AuAsS [Pca2_1, #29]
functional: HSE06 hybrid DFT
calculated VBM–CBM gap: 0.9 eV

Ca2HfO4 [Pbam, #55]
functional: Boltzmann equation in r2SCAN
fraction of the phonon thermal conductivity carried by interband tunneling at 300 K (r2SCAN BTE): 4.24 %
ratio of largest to smallest principal lattice thermal conductivity at 300 K from the phonon Boltzmann equation at the r²SCAN level: 2.43
minimum principal component of κph(300 K) from the BTE at the r²SCAN level: 6.10 W/(m K)
mean relative phonon linewidth at 300 K (r2SCAN): 1.9 %
r2SCAN direction-averaged lattice thermal conductivity κL at 300 K: 9.2 W/(m K)

Co5Ga6 [Immm, #71]
functional: DFT (PBEsol)
V/N: 12 A^3/atom

LiCu2SbS4 [I-42m, #121]
functional: HSE06 hybrid DFT
net spin moment: 0.0 μB per atom

CaLu2O4 [Pnma, #62]
functional: Boltzmann equation in r2SCAN
fraction of the phonon thermal conductivity carried by interband tunneling at 300 K (r2SCAN BTE): 14.79 %
ratio of largest to smallest principal lattice thermal conductivity at 300 K from the phonon Boltzmann equation at the r²SCAN level: 2.56
minimum principal component of κph(300 K) from the BTE at the r²SCAN level: 2.02 W/(m K)
mean relative phonon linewidth at 300 K (BTE, r2SCAN): 3.85 %
average lattice thermal conductivity at 300 K from the Boltzmann transport equation with r2SCAN: 3.08 W/(m K)
r2SCAN orientationally averaged lattice thermal conductivity κ_lat for 20 nm grains at 300 K: 1.88 W/(m K)

Li2ZnSnSe4 [Pc, #7]
functional: r2SCAN meta-GGA
B0: 35 GPa

Sb2AsSe2 [C2/m]
functional: r2SCAN+rVV10
B0: 32 GPa

Hf2Ge [I4/mcm, #140]
functional: the Boltzmann equation for a metal (on r2SCAN's electron-phonon coupling, with PBEsol's spin-orbit correction)
r2SCAN electron mean free path at 300 K, including any spin-orbit correction: 9.3 nm
intrinsic (phonon-limited) resistivity ρ at 300 K: 24.00 uOhm cm
300 K resistivity of 8-nm-wide square nanowires from r2SCAN, corrected for spin-orbit interaction where applicable: 21.1 uOhm cm
Drude relaxation time at 300 K (r2SCAN, with any spin-orbit correction): 14.6 fs
ρ_max/ρ_min over directions (r2SCAN, SOC-corrected where applicable): 2.57
electrical resistivity due to phonon scattering at 300 K in the direction of highest conductivity (r²SCAN plus any spin-orbit coupling correction): 14.22 uOhm cm
measured: resistivity = 40 μΩ cm (polycrystal, 293 K, four-probe)

Li2ZnSnS4 [Pc, #7], temperature: 300, mass of: Li, mass: 63.5
functional: Boltzmann equation in r2SCAN, with Li's mass set to 63.5
relative coherence contribution to the lattice thermal conductivity at 300 K (BTE, r2SCAN, one element's mass changed): 2.81 %
four-phonon contribution to the total scattering rate of heat-carrying phonons at 300 K with one element's mass modified (BTE, r2SCAN): 12.8 %
Λ50 at 300 K (phonon BTE, r2SCAN, mass of one element changed): 155.7 nm
lattice thermal conductivity along the a axis at 300 K from the Boltzmann transport equation in r2SCAN with the atomic mass of one element changed: 6.85 W/(m K)
b-direction κph at 300 K from the Peierls–Boltzmann equation at the r²SCAN level, with one element assigned a different atomic mass: 6.48 W/(m K)
phonon thermal conductivity in the c direction at 300 K from the BTE with r2SCAN force constants and one element assigned a different mass: 6.31 W/(m K)

Li6ZnGe2 [P3m1, #156]
functional: Meep, on r2SCAN
wire grid polarizer contrast ratio at 248 nm: 23.0 dB
wire-grid transmission for the passed polarisation at 248 nm: 52 %

AgZn3InS5 [P1, #1]
functional: r2SCAN meta-GGA
B0: 70 GPa

AgCuZnSiTe4 [I-4, #82]
functional: r2SCAN meta-GGA
crystal density: 5.71 g/cm³
energy relative to competing phases: 25 meV atom⁻¹
cohesion energy: 2.96 eV atom⁻¹